compound & symmetry & system & functional & remark & maximum zone-center phonon frequency (no LO-TO splitting) [cm-1] & expt. \\
\hline
FeRhPdAl & Pmmm, no. 47 & - & MACE-MPA-0 (machine-learned potential) & not the ground state; without LO-TO splitting & 270 & - \\
IrCo3Si4 & R3, no. 146 & - & GFN1-xTB (tight binding) & without LO-TO splitting & 388 & - \\
Ta2S5 & I4/mmm, no. 139 & - & WC & without LO-TO splitting & 541 & - \\
Cd2SnSe2Te & Imm2, no. 44 & - & PET-MAD-S 1.6 (machine-learned potential) & without LO-TO splitting & 136 & - \\
CdPbS2 & P4/mmm & at 6 GPa & PET-MAD-S 1.6 (machine-learned potential) & without LO-TO splitting & 196 & - \\
CsKNO8Cl & I-4m2 & - & SevenNet-0 (machine-learned potential) & without LO-TO splitting & 988 & - \\
w-BN & P63mc & - & r2SCAN & without LO-TO splitting & 1145 & BN (hexagonal layered (h-BN), P63/mmc): highest zone-centre phonon = 1365 cm⁻¹ (powder, Raman spectroscopy) \\
β-NaS & - & (11-20) plane strained biaxially by -3% & PBEsol & without LO-TO splitting & 447 & unstrained NaS (P63/mmc): highest zone-centre phonon = 450 cm⁻¹ (powder, Raman) \\